Q: What does DFT-r2SCAN give for Zr3Fe2Si3 (Cmcm) (remark: the magnetic order is undecided)?
A: The largest atomic moment is 2.05 μB, the magnetisation is 0.00 T, the size of the spin polarisation at Fermi level is 0.00 % and the lead of parallel spins over the best other order is -2 meV per magnetic atom.

Q: What does DFT-r2SCAN give for tetragonal triiron boride (I-4, tetragonal)?
A: The largest atomic moment is 2.65 μB, the magnetisation is 2.16 T and the lead of parallel spins over the best other order is 126 meV per magnetic atom.
In experiments on Fe3B (I-4), the saturation magnetisation is 1.61 T (tetragonal, 298 K).

Task: estimate the DFT-r2SCAN result for PrCoSb2 (praseodymium cobalt antimonide) (P4/nmm, tetragonal) (remark: 4f moments left out).
Answer: largest atomic moment 1.41 μB, magnetisation 0.00 T, size of the spin polarisation at Fermi level 0.00 % and lead of parallel spins over the best other order -15 meV per magnetic atom

Task: estimate the r²SCAN+rVV10 result for intermetallic Ba6NiAg2 (P2_1/c, monoclinic) (remark: the magnetic order is undecided).
Answer: largest atomic moment 0.03 μB, magnetisation 0.02 T and size of the spin polarisation at Fermi level 8 %

Q: What does DFT-r2SCAN give for intermetallic GdGa (Cmcm, orthorhombic)?
A: The largest atomic moment is 7.25 μB, the magnetisation is 1.83 T, the size of the spin polarisation at Fermi level is 16 % and the lead of parallel spins over the best other order is 6 meV per magnetic atom.
Experiment gives it an ordered moment of 6.7 μB (for Gd, 3.6 K, neutron powder diffraction).

Task: estimate the DFT-r2SCAN result for intermetallic Ce2Co15Ni2 (R-3m, rhombohedral).
Answer: largest atomic moment 1.87 μB, magnetisation 1.16 T and size of the spin polarisation at Fermi level 71 %

Task: estimate the r²SCANh result for Mo2O3 (dimolybdenum trioxide) (R-3c, rhombohedral).
Answer: largest atomic moment 0.96 μB and magnetisation 0.00 T

Q: What does DFT-r2SCAN give for MnFeSi (manganese iron silicide) (P-3m1, trigonal)?
A: The largest atomic moment is 3.27 μB, the magnetisation is 0.00 T, the size of the spin polarisation at Fermi level is 0.00 % and the lead of parallel spins over the best other order is -58 meV per magnetic atom.

Q: What does DFT-HSE06 give for HfV2O6 (hafnium vanadium oxide) (C2/m, monoclinic) (remark: the magnetic order is undecided)?
A: The largest atomic moment is 0.72 μB, the magnetisation is 0.00 T and the lead of parallel spins over the best other order is -1 meV per magnetic atom.

Task: estimate the DFT-r2SCAN result for Co3Te8 (R-3) (remark: the magnetic order is undecided).
Answer: largest atomic moment 0.57 μB, magnetisation 0.04 T, size of the spin polarisation at Fermi level 88 % and lead of parallel spins over the best other order 3 meV per magnetic atom

Task: estimate the r²SCAN+rVV10 result for Sm6BiO12 (R-3) (remark: 4f moments left out).
Answer: largest atomic moment 0.16 μB, magnetisation 0.04 T and lead of parallel spins over the best other order 15 meV per magnetic atom

Task: estimate the r²SCAN+U+rVV10 result for Co4Ta2O9 (cobalt tantalum oxide) (P-3c1, trigonal) (remark: the magnetic order is undecided).
Answer: largest atomic moment 2.59 μB, magnetisation 0.00 T and lead of parallel spins over the best other order -3 meV per magnetic atom
Experimentally, it has an ordered moment of 2.74 μB (single crystal, for Co, single-crystal neutron diffraction at 15 K).

Q: What does DFT-r2SCAN give for Ti4O7 (tetratitanium heptaoxide) (P-1, triclinic)?
A: The largest atomic moment is 0.37 μB, the magnetisation is 0.00 T, the size of the spin polarisation at Fermi level is 0.00 % and the lead of parallel spins over the best other order is -9 meV per magnetic atom.

Task: estimate the DFT-r2SCAN result for HfVO4 (hafnium vanadium oxide) (Cmmm, orthorhombic).
Answer: largest atomic moment 0.82 μB, magnetisation 0.00 T and lead of parallel spins over the best other order -1 meV per magnetic atom

Task: estimate the DFT-r2SCAN result for Ba2ScUO6 (Fm-3m) (remark: the magnetic order is undecided).
Answer: largest atomic moment 0.88 μB, magnetisation 0.00 T and lead of parallel spins over the best other order 0.0 meV per magnetic atom

Q: What does DFT-r2SCAN give for DyCu6O8Cl (Fm-3m, cubic) (remark: 4f moments left out)?
A: The largest atomic moment is 0.53 μB, the magnetisation is 0.12 T, the size of the spin polarisation at Fermi level is 97 % and the lead of parallel spins over the best other order is -6 meV per magnetic atom.

Q: What does r²SCANh give for LiNi2O4 (lithium nickel oxide) (Imma, orthorhombic) (remark: the magnetic order is undecided)?
A: The largest atomic moment is 0.87 μB, the magnetisation is 0.18 T and the lead of parallel spins over the best other order is 0.0 meV per magnetic atom.

Q: What does DFT-r2SCAN give for Fe3B4 (iron boride) (Immm, orthorhombic)?
A: The largest atomic moment is 1.82 μB, the magnetisation is 0.00 T, the size of the spin polarisation at Fermi level is 0.00 % and the lead of parallel spins over the best other order is -12 meV per magnetic atom.

Task: estimate the DFT-r2SCAN result for perovskite CaTcO3.
Answer: largest atomic moment 1.53 μB, magnetisation 0.00 T and lead of parallel spins over the best other order -241 meV per magnetic atom

Q: What does r²SCAN+rVV10 give for intermetallic Sc2Mg3 (I4/mmm, tetragonal)?
A: The largest atomic moment is 0.26 μB, the magnetisation is 0.00 T, the size of the spin polarisation at Fermi level is 0.00 % and the lead of parallel spins over the best other order is -10 meV per magnetic atom.

Task: estimate the DFT-r2SCAN result for HoFe2Ge2 (holmium iron germanide) (I4/mmm, tetragonal) (remark: 4f moments left out).
Answer: largest atomic moment 2.76 μB, magnetisation 0.75 T, size of the spin polarisation at Fermi level 4 % and lead of parallel spins over the best other order 34 meV per magnetic atom
When it is measured, the saturation moment per atom is 1.94 μB (along c, 2 K, SQUID magnetisation at 55 kOe).

Q: What does DFT-r2SCAN give for Y6NiSi2S14 (P3, trigonal) (remark: the magnetic order is undecided)?
A: The largest atomic moment is 1.42 μB, the magnetisation is 0.05 T and the lead of parallel spins over the best other order is -1 meV per magnetic atom.

Task: estimate the DFT-r2SCAN result for Sc2Fe3Co (R-3m).
Answer: largest atomic moment 2.62 μB, magnetisation 0.91 T, size of the spin polarisation at Fermi level 19 % and lead of parallel spins over the best other order 202 meV per magnetic atom

Task: estimate the DFT-PBEsol result for intermetallic Co2Ni4Cu (R-3m, rhombohedral) (remark: the magnetic order is undecided).
Answer: largest atomic moment 1.69 μB, magnetisation 0.90 T, size of the spin polarisation at Fermi level 70 % and lead of parallel spins over the best other order 2 meV per magnetic atom